vdW-DF3-opt2 gives orthorhombic C4H6I2N2Zn (Cmcm) (under 2 GPa pressure) a mean atomic volume of 14.5 Å³ per atom. In experiments on C4H6I2N2Zn (Cmcm) at ambient pressure, the volume is 17.37 Å³/atom (220 K, diffraction).
r2SCAN+D3(BJ) predicts that monoclinic ruthenium tetraoxide (RuO4) (C2/c) (biaxial ε∥ = -2%, (001) plane) has a mean atomic volume of 14.1 Å³ per atom.
DFT (PBEsol) predicts that Au2MnSiSe4 (I-42m) has a mean atomic volume of 23.7 Å³ per atom.
r2SCAN meta-GGA predicts that rhombohedral PtRh3Ca2 (R-3m) (under 7.5 GPa pressure) has a mean atomic volume of 17.1 Å³ per atom.
r2SCAN meta-GGA predicts that orthorhombic RhPt3Nb4 (Pmmm) has a mean atomic volume of 16.0 Å³ per atom.
DFT (PBEsol) gives trigonal barium titanium trisulfide (BaTiS3) (P3m1) a mean atomic volume of 22.7 Å³ per atom. As measured, BaTiS3 (P63/mmc) has a volume of 22.92 Å³/atom (diffraction).
r2SCAN meta-GGA predicts that tetragonal In4N2AsSb (P-4m2) has a mean atomic volume of 22.7 Å³ per atom.
DFT (PBEsol) predicts that orthorhombic NbHf2TiO8 (C222) (remark: doubtful) has a mean atomic volume of 13.1 Å³ per atom.